Calculated properties

- orthorhombic ScNi2Si2 (Fmmm): PBEsol calculated bandgap energy 0.0 eV
- cubic TiPd2Sn (Fm-3m), on the lattice of TiNi2Sn: r2SCAN+rVV10 calculated bandgap energy 0.0 eV
- PbSb2O6 (P-31m): PBEsol calculated bandgap energy 1.9 eV [experiment: band gap 3.54 eV (powder, UV-vis diffuse reflectance)]
- tetragonal BGaP2 (P-4m2): PBEsol calculated bandgap energy 0.2 eV
- trigonal InGa2P2As (P3m1): revPBE calculated bandgap energy 0.7 eV
- cubic K (Im-3m), at 2 GPa: PBEsol calculated bandgap energy 0.0 eV [experiment: K (Im-3m) at ambient pressure: band gap 0 eV (a metal, no gap)]
- rhombohedral AlBP2 (R3m), -0.8% uniaxial strain along [0001]: HSE06@PBE calculated bandgap energy 1.2 eV
- NaCl-type CdS: r2SCAN calculated bandgap energy 0.7 eV [experiment: CdS (P63mc): band gap 2.4 eV (bulk)]
- tetragonal B3N2As (I-4m2), +0.8% biaxial strain in the (001) plane: PBEsol calculated bandgap energy 0.7 eV
- trigonal PdAuGaSb (P3m1): PBEsol calculated bandgap energy 0.0 eV
- trigonal BaMg2Sb2 (P-3m1): HSE06@PBE calculated bandgap energy 1.4 eV
- W2IrAg (Pmm2): RPBE calculated bandgap energy 0.0 eV
- YAlN2 (P3m1): rSCAN calculated bandgap energy 2.3 eV
- hexagonal ZrN (P6_3/mmc): PBEsol calculated bandgap energy 0.0 eV [experiment: ZrN (NaCl type, Fm-3m): band gap 0 eV (a metal, no gap)]
- B3 ZnO: PBE0 calculated bandgap energy 3.1 eV [experiment: band gap 3.27 eV (zinc blende)]
- bcc V, +1% biaxial strain in the (001) plane: r2SCAN calculated bandgap energy 0.0 eV [experiment: unstrained V (Im-3m): band gap 0 eV (a metal, no gap)]
- InB3N4 (P-43m), +1.5% biaxial strain in the (001) plane: GW (G₀W₀@PBE) calculated bandgap energy 4.3 eV
- K3NaI4 (Pm-3m): PBEsol calculated bandgap energy 3.5 eV
- cubic Cd3Pb (Pm-3m): r2SCAN calculated bandgap energy 0.0 eV
- D019 Ti3In: rev-vdW-DF2 calculated bandgap energy 0.0 eV
- rock-salt TlCl (Fm-3m): PBE calculated bandgap energy 2.6 eV [experiment: TlCl (Pm-3m): band gap 3.2 eV (single crystal, luminescence excitation spectra)]
- hexagonal PdSe (P6_3/mmc): PBEsol calculated bandgap energy 0.0 eV [experiment: PdSe (P42/m): band gap 0.2 eV (thermal gap)]
- trigonal ordered Ge0.25Si0.75 (P3m1), -0.5% uniaxial strain along [0001]: r2SCAN calculated bandgap energy 0.6 eV
- zinc-blende CuCl (F-43m): GW (G₀W₀@PBE) calculated bandgap energy 1.5 eV [experiment: band gap 3.4 eV]